crystal & space group & system & method & remark & result & measured \\
\hline
ScGe & Pnma, #62 & germanium-site lead, 25% Pb doping & r2SCAN meta-GGA & - & lattice constant a 7.685 Å; lattice constant b 3.847 Å; lattice constant c 5.573 Å; mean distance from the doped site to its 9 nearest neighbours 2.975 Å; change in volume per atom 8.159 % & - \\
SrHf15C16 & Im-3m, #229 & - & r2SCAN meta-GGA & - & lattice constant a 9.351 Å & - \\
CaMnP2O7 & P-1, #2 & oxygen-site chlorine (site 7 of 7), substituted fraction x = 1/28 & GGA-PBEsol & - & lattice constant a 6.663 Å; lattice constant b 6.471 Å; lattice constant c 7.103 Å; mean distance from the doped site to its nearest neighbour 2.271 Å; change in volume per atom 6.753 % & - \\
ordered In0.25Al0.75Sb & P-4m2, #115 & - & r2SCAN meta-GGA & - & lattice constant a 4.433 Å; lattice constant c 12.54 Å & - \\
MgRh4Zn2In & P4/mmm, #123 & magnesium-site cadmium, substituted fraction x = 1/4 & r2SCAN meta-GGA & - & lattice constant a 4.351 Å; lattice constant c 6.144 Å; mean distance from the doped site to its 8 nearest neighbours 2.681 Å; change in volume per atom 0.780 % & - \\
Ca3Ru4Ge4 & I-43m, #217 & germanium-site gallium, substituted fraction x = 1/12 & r2SCAN meta-GGA & - & lattice constant a 7.564 Å; mean distance from the doped site to its 4 nearest neighbours 2.495 Å; change in volume per atom 0.183 % & - \\
Mg4CuIn & C2/c, #15 & - & r2SCAN meta-GGA & - & lattice constant a 7.991 Å; lattice constant b 12.42 Å; lattice constant c 5.310 Å; density 3.684 g/cm³; mean distance to the nearest neighbour 2.725 Å; β of the conventional cell 109.4 ° & - \\
Ni2Ge & P-62m & As substituting for Ge (site 1 of 2), 1 in 9 & r2SCAN meta-GGA & - & lattice constant a 6.435 Å; lattice constant c 2.946 Å; mean distance from the doped site to its 9 nearest neighbours 2.369 Å; change in volume per atom 0.171 % & - \\
V5Se4 & I4/m, #87 & vanadium-site yttrium (12-fold site), substituted fraction x = 1/15 & r2SCAN meta-GGA & - & lattice constant a 9.447 Å; lattice constant c 3.334 Å; mean distance from the doped site to its 12 nearest neighbours 2.809 Å; change in volume per atom 3.734 % & - \\
Sb3Se4 & R-3m, #166 & selenium-site bromine (3-fold site), substituted fraction x = 1/16 & r2SCAN+D3(BJ) & - & lattice constant a 4.236 Å; lattice constant c 37.12 Å; mean distance from the doped site to its 3 nearest neighbours 3.081 Å; change in volume per atom 1.351 % & - \\
ZnAl2O4 spinel & Fd-3m, #227 & - & r2SCAN meta-GGA & - & lattice constant a 8.079 Å & a = 8.079 Å (polycrystal, powder X-ray diffraction) \\
Hg3PI3 & Pm & Tl substituting for Hg (2-fold site), 1 in 12 & r2SCAN meta-GGA & - & lattice constant a 7.554 Å; lattice constant b 4.551 Å; lattice constant c 7.483 Å; mean distance from the doped site to its nearest neighbour 2.839 Å; change in volume per atom 0.370 % & - \\
NbPd9Ag2 & P4/mmm & Li substituting for Ag, 1 in 4 & r2SCAN meta-GGA & - & lattice constant a 3.943 Å; lattice constant c 11.79 Å; mean distance from the doped site to its 12 nearest neighbours 2.784 Å; change in volume per atom -0.999 % & - \\
Zr6CoSn2 & P-62m, #189 & - & r2SCAN meta-GGA & - & lattice constant a 7.973 Å; lattice constant c 3.501 Å & a = 7.973, c = 3.45 Å (polycrystal, powder X-ray diffraction) \\
MnCo2Ge & P4/mmm & - & GGA-PBEsol & - & lattice constant a 3.898 Å; lattice constant c 2.997 Å & - \\
LaRhAgGa2 & Cmme, #67 & - & r2SCAN meta-GGA & - & lattice constant a 6.180 Å; lattice constant b 6.186 Å; lattice constant c 10.46 Å & - \\
ZrPd6Au2 & C2/m, #12 & - & r2SCAN meta-GGA & - & lattice constant a 8.888 Å; lattice constant b 4.067 Å; lattice constant c 8.378 Å & - \\
ScHf5N6 & C2/m & S substituting for N (site 1 of 2), 1 in 18 & r2SCAN meta-GGA & - & lattice constant a 5.579 Å; lattice constant b 9.673 Å; lattice constant c 5.584 Å; mean distance from the doped site to its 6 nearest neighbours 2.443 Å; change in volume per atom 2.708 % & - \\
Au & - & yttrium on a lattice site, substituted fraction x = 1/27 & r2SCAN meta-GGA & - & lattice constant a 4.149 Å; mean distance from the doped site to its 12 nearest neighbours 2.948 Å; change in volume per atom 1.889 % & - \\
Mg5Pd4Ni & P4/mmm, #123 & palladium-site iron (next to 8 Mg, 1 Ni and 5 Pd), substituted fraction x = 1/16 & r2SCAN meta-GGA & - & lattice constant a 3.040 Å; lattice constant c 16.55 Å; mean distance from the doped site to its 14 nearest neighbours 2.906 Å; change in volume per atom 0.094 % & - \\
orthorhombic perovskite SrZrO3 & Pnma, #62 & zirconium-site silver, substituted fraction x = 1/8 & r2SCAN meta-GGA & - & lattice constant a 5.834 Å; lattice constant b 8.163 Å; lattice constant c 5.794 Å; mean distance from the doped site to its 6 nearest neighbours 2.093 Å; change in volume per atom -0.648 % & - \\
CaCo2P2 & P3221, #154 & cobalt-site rhodium (site 2 of 2), substituted fraction x = 1/12 & r2SCAN meta-GGA & - & lattice constant a 6.373 Å; lattice constant c 6.549 Å; mean distance from the doped site to its 4 nearest neighbours 2.259 Å; change in volume per atom 1.547 % & - \\
Cu3Nb2O8 & P-1, #2 & copper-site boron (site 1 of 2), substituted fraction x = 1/6 & r2SCAN meta-GGA & not the ground state & lattice constant a 5.164 Å; lattice constant b 5.353 Å; lattice constant c 6.142 Å; change in volume per atom -0.220 % & - \\
LaPt2Ni & C2/m, #12 & - & GGA-PBEsol & - & lattice constant a 9.337 Å; lattice constant b 5.392 Å; lattice constant c 8.918 Å & - \\
LaY2Ir7Cu2 & C2/m & Lu substituting for Y, 1 in 6 & r2SCAN meta-GGA & - & lattice constant a 9.223 Å; lattice constant b 5.325 Å; lattice constant c 8.963 Å; mean distance from the doped site to its 16 nearest neighbours 3.156 Å; change in volume per atom -0.248 % & - \\
UFe2CSi & Cmcm & Ge substituting for Si, 25% Ge & GGA-PBEsol & - & lattice constant a 3.678 Å; lattice constant b 10.62 Å; lattice constant c 6.461 Å; mean distance from the doped site to its 6 nearest neighbours 2.350 Å; change in volume per atom 1.028 % & - \\
ordered MoS1.5Se0.5 & P-6m2, #187 & sulfur-site bromine (site 3 of 3), substituted fraction x = 1/18 & r2SCAN+D3(BJ) & - & lattice constant a 3.209 Å; lattice constant c 25.19 Å; mean distance from the doped site to its 3 nearest neighbours 2.660 Å; change in volume per atom 1.196 % & - \\
La2Ni3Ga2 & P21/m, #11 & gallium-site tin, substituted fraction x = 1/8 & r2SCAN meta-GGA & - & lattice constant a 4.110 Å; lattice constant b 7.070 Å; lattice constant c 9.319 Å; mean distance from the doped site to its 5 nearest neighbours 2.659 Å; change in volume per atom 1.653 % & - \\
Sr3Ru2O7 & Ccce, #68 & ruthenium-site bismuth, substituted fraction x = 1/8 & r2SCAN meta-GGA & - & lattice constant a 5.594 Å; lattice constant b 20.75 Å; lattice constant c 5.567 Å; mean distance from the doped site to its 6 nearest neighbours 2.131 Å; change in volume per atom 2.657 % & - \\
YIn2SnSe4 & P2/m, #10 & - & r2SCAN meta-GGA & - & lattice constant a 7.448 Å; lattice constant b 4.130 Å; lattice constant c 7.515 Å & - \\
Fr2GeP2 & Ibam, #72 & germanium-site niobium, 10% Nb doping & HSE06 hybrid DFT & - & lattice constant a 7.796 Å; lattice constant b 14.63 Å; lattice constant c 6.418 Å; mean distance from the doped site to its 4 nearest neighbours 2.427 Å; change in volume per atom 0.357 % & - \\
Sr3Ni4Cu4 & I-42m, #121 & copper-site gold, substituted fraction x = 1/12 & r2SCAN meta-GGA & - & lattice constant a 7.415 Å; lattice constant c 7.416 Å; mean distance from the doped site to its 4 nearest neighbours 2.599 Å; change in volume per atom 1.149 % & - \\